DFT-PBE gives a (0001) slab of lanthanum oxide (La₂O₃) in P-3m1 (5.9-Å-thick slab) a surface energy of 0.6 J/m2.

DFT-r2SCAN gives an In dopant on an Ag site (3-fold site) in Pb₂Ag₅O₆ in P-31m (1 of 10 replaced) (remark: doubtful: the average over energy may be far from the value at the Fermi level itself, and can even change the other way) a density of states within about 0.4 eV of the Fermi level of 0.117 states/eV per atom.

PBE+D3(BJ) gives ordered Sb₂Se₁.₅Te₁.₅ in C2/m a lattice constant a of 19.51 Å, a lattice constant b of 4.150 Å, a lattice constant c of 7.191 Å and a β of the conventional cell of 96.68 °.

DFT-PBEsol predicts that NiFe₂ in Immm has a lattice constant a of 2.493 Å, a lattice constant b of 3.402 Å and a lattice constant c of 7.788 Å.

DFT (LDA) gives the (0001) surface of Rb3Bi in P63/mmc (17.4 Å film) a calculated band gap of 0.0 eV.

DFT-HSE06 predicts that Cu substituting for Zn (site 3 of 3) in MgZn5O6 in R3 (1 in 10) has a calculated gap between filled and empty levels of 2.480 eV, a net spin moment of the cell of 1 μB and a largest spin moment on one atom of 0.793 μB.

DFT-PBE gives Li substituting for Au in NiCu2Au in P2/m (25% Li) a density of states within about 0.4 eV of the Fermi level of 0.587 states/eV per atom.

DFT (LDA) gives a (010) slab of nickel monosilicide (NiSi) in Pmmn (16.3-Å-thick slab) a density of states within about 0.2 eV of the Fermi level of 0.307 states/eV per atom.

DFT-PBE gives an Al₃Pt₂Nb(110) slab in Pmc2₁ (11.2-Å-thick slab) a surface energy of 1.8 J/m2.

MACE-MPA-0 (machine-learned potential) gives CdZnO2 in Pm a volume of 12 Å³/atom.

rev-vdW-DF2 gives a P dopant on a Se site in germanium diselenide (GeSe₂) in P-3m1 (25% P doping) a lattice constant c of 5.288 Å.

DFT-PBE gives neutral interstitial B in Ti₈C₅ in R-3m (supercell size: 26 atoms, chemical potential limit: Ti-rich) a formation energy of -0.4 eV.

r²SCAN+D3(BJ) predicts that a Bi dopant on a Te site (3-fold site) in rhombohedral antimony telluride in R-3m (1 of 21 replaced) has a calculated widest gap near the Fermi level of 0.224 eV and a calculated gap between filled and empty levels of 0.000 eV. Experimentally, undoped Sb2Te3 (rhombohedral, R-3m) has a band gap of 0.3 eV.

DFT-PBE predicts that Pb2TeS in R-3m (remark: doubtful: it includes the strain energy of another functional's geometry) has a formation energy of -0.5 eV/atom.

rev-vdW-DF2 gives a sheet of Sn₂AsBr in Pmn2₁ (1-layer slab) an ionization energy of 5.3 eV.

DFT (LDA) predicts that a B2 AlPt(110) slab (6.6-Å-thick slab) has a density of states within about 0.2 eV of the Fermi level of 0.374 states/eV per atom.

r²SCAN+D3(BJ) predicts that an As dopant on an O site (site 3 of 3) in ordered Sn₀.₇₅Ge₀.₂₅O₂ in Immm (1 of 16 replaced) (remark: doubtful) has a net spin moment of the cell of 0.406 μB and a largest spin moment on one atom of 0.061 μB.

MACE-MPA-0 (machine-learned potential) gives neutral interstitial N in ordered Sc₀.₇₅Al₀.₂₅N in I4/mmm (32 atoms per supercell, pure elements as reference) a formation energy of 2.5 eV.

DFT-PBE gives a Li₃PS₂Se₂(100) slab in P-42₁m (12.3-Å-thick slab) a surface energy of 0.2 J/m2.

PET-OMat-S (machine-learned potential) gives CuCoGe₂ in Pmn2₁ a volume of 14 Å³/atom.

DFT (LDA) predicts that Ti4Co7Ge6 in Im-3m has a lattice constant a of 7.488 Å.

DFT-PBE gives a (001) slab of indium bismuthide (InBi) in P4/nmm (14.7-Å-thick slab) a work function of 4.3 eV.

optB88-vdW gives ordered In₀.₅Ga₀.₅Se₀.₅Te₀.₅ in P3m1 a calculated band gap of 0.2 eV.

PET-MAD-S 1.6 (machine-learned potential) predicts that Nb₄VTaN₆ in P-62m has a shear modulus (Hill average) of 204.9 GPa, a Young's modulus (Hill average) of 490.4 GPa, an elastic constant C11 of 515.0 GPa, an elastic constant C12 of 138.0 GPa, an elastic constant C13 of 114.7 GPa and an elastic constant C33 of 670.0 GPa.

HSE03 gives a neutral Ge-on-Si antisite (site 1 of 2) in GeSi2N4 in P21/m (28-atom cell) a calculated widest gap near the Fermi level of 4.762 eV and a calculated gap between filled and empty levels of 4.762 eV.

DFT-HSE06 predicts that Zn₃STe₂ in P3m1 has a calculated widest gap near the Fermi level of 1.412 eV and a calculated gap between filled and empty levels of 1.412 eV.

GFN1-xTB (tight binding) gives Cr substituting for W in NbWS2Se2 in P3m1 (1 in 4) (remark: doubtful: it relaxed to a cell whose proportions differ from the given one's by over 8%) a density of states within about 0.4 eV of the Fermi level of 0.577 states/eV per atom.

SevenNet-l3i5 (machine-learned potential) predicts that Ni₃Te₂ in P2₁/m has a volume of 17 Å³/atom. Measurements on it find a volume of 17.41 Å³/atom (diffraction).

MACE-MPA-0 (machine-learned potential) predicts that a neutral S-site vacancy (next to 3 Mo) in MoTaS₂Se₂ in P3m1 (24 atoms per supercell, pure elements as reference) (remark: doubtful: it includes the strain energy of another functional's geometry) has a formation energy of 2.6 eV.

PBE+D2 gives 3R-molybdenum disulfide a mean electron effective mass of 0.62 m_e. Measurements on MoS2 (P63/mmc) find an electron mass of 0.85 m_e (approximate, electron-doped surface layer, density of order 1e13 cm-2, ARPES).

MACE-MPA-0 (machine-learned potential) gives neutral Si on the Sn site in ordered Si₀.₅Ge₀.₄Sn₀.₁ in Imm2 (50 atoms per supercell, pure elements as reference) a formation energy of -0.2 eV.

rev-vdW-DF2 gives a (110) film of RuIrSi2 (about 15 Å thick, with Pd for the outermost Ru) a work function of 5.0 eV.